lonsdaleite (C) (P63/mmc), (0001) surface, 14.6 Å film, hydrogen-capped by LAK → calculated E_g 2.73 eV; vs observed: bulk C (diamond, Fd-3m): band gap = 5.47 eV
Hf2ZrSnO8 (I-42m) by r2SCAN meta-GGA → effective mass of electrons 0.95 m₀
La2NiS4(100) slab (I4/mmm), 7.0 Å slab by MACE-MPA-0 (machine-learned potential) → specific surface energy 0.44 J m-2
In2GaN3 (P3m1), Sn substituting for Ga (site 1 of 2), 1 in 6 by DFT (PBE) → calculated occupied-unoccupied gap 0.000 eV
GeSi4C (P3m1), neutral F interstitial, 24-atom cell by DFT-LDA → D(E) averaged from about 0.4 eV below to about 0.4 eV above E_F 0.175 states/eV per atom
Ga2Al2Se3S3 (Cm) by DFT (PBE) (remark: doubtful: it includes the strain energy of another functional's geometry) → formation enthalpy -0.70 eV/atom
Sr2CaMgC4O12 (Pm) by r2SCAN meta-GGA (remark: doubtful) → harmonic mean of the directional hole effective masses 2.908 m₀
Cu2InAlO4(11-20) slab (P-3m1), 4.6 Å slab by DFT (PBEsol) → electron affinity 4.19 eV
monoclinic Li2ZrO3 (C2/c), (010) surface, 9.1 Å film by DFT (PBE) → valence band maximum below the vacuum level 5.45 eV
lead-tin yellow type I (Pb2SnO4) (P42/mbc), Bi_Sn, 1 out of 4 by r2SCAN meta-GGA → highest spin moment of any atom 0.132 μB
3C-SiC (F-43m), (110) surface, 7.7 Å film, hydrogen-capped by optB88-vdW (remark: doubtful: it includes the strain energy of another functional's geometry) → excess energy per unit surface area vs. the bulk and free H2 molecules 0.034 J m-2
TiTa (Cmmm), (010) surface, 9.3 Å film by DFT (PBE) → average nearest-neighbour interatomic distance 2.735 Å, slab thickness between the outermost nuclei 6.822 Å, shortest nearest-neighbor distance 2.729 Å
NiAl7 (P-6m2) by PET-OMat-S (machine-learned potential) → min. optical phonon freq. at Γ (imag. as negative) 21.28 1/cm
zincblende gallium phosphide(110) slab (F-43m), 7.7 Å slab by rSCAN → calculated E_g 1.55 eV; vs observed: bulk GaP (zinc-blende, F-43m): band gap = 2.3 eV (indirect)
KIn2Ga (F-43m) by RPBE → formation enthalpy 0.04 eV/atom
HfTiSi4 (Amm2), Al substituting for Si (site 3 of 4), 25% Al by DFT (PBE) → length of lattice vector a 3.655 Å, b lattice parameter 3.688 Å, unit cell dimension c 14.02 Å, ⟨d⟩ from the doped site to its 8 NNs 2.704 Å, atomic volume change ΔΩ/Ω_0 2.360 %
antimony triselenide, V_Se[0] (site 2 of 3) in a sheet, 30-atom cell, Se-rich growth conditions by DFT (PBE) → E_form 1.31 eV
zincblende zinc sulphide(110) slab, 5.7 Å slab by r2SCAN meta-GGA → electron affinity 3.37 eV; vs observed: electron affinity = 3.8 eV ((110) face, photoemission ionisation energy minus band gap)
Ca2TiRuO6 (P4/mmm) by SevenNet-l3i5 (machine-learned potential) → C44 62.06 GPa, highest phonon frequency at q = 0 for the cell used in the calculation 815.2 1/cm, Poisson's ratio from the Hill-averaged bulk and shear moduli 0.318, v_L (polycrystal) 7.791 km/s, v_t (polycrystal) 4.025 km/s, elastic Debye temperature θ_D 587.8 K
MoFePt2(110) slab (P4/mmm), 3.8 Å slab by DFT (PBEsol) → WF 4.96 eV
chalcopyrite zinc germanium arsenide, Ag_Zn, doped with 25% silver and biaxially strained by +3% in the (001) plane by mBJ → calculated largest energy gap near the Fermi level 0.536 eV, calculated occupied-unoccupied gap 0.000 eV; vs observed: undoped ZnGeAs2 (I-42d): band gap = 1.15 eV
HfTiO4 (Pmc21), (110) surface, 3.6 Å film by DFT (PBE) (remark: doubtful: it includes the strain energy of another functional's geometry) → specific surface energy 0.44 J m-2
MgSn2SSe2 (P-3m1), N_S, 1 out of 4 by LAK → calculated largest energy gap near the Fermi level 0.552 eV, calculated occupied-unoccupied gap 0.000 eV
Hf3ZrSe5Te3 (Pm), Zr_Hf[0] (site 3 of 3), supercell size: 24 atoms by HSE06 hybrid DFT → calculated occupied-unoccupied gap 0.000 eV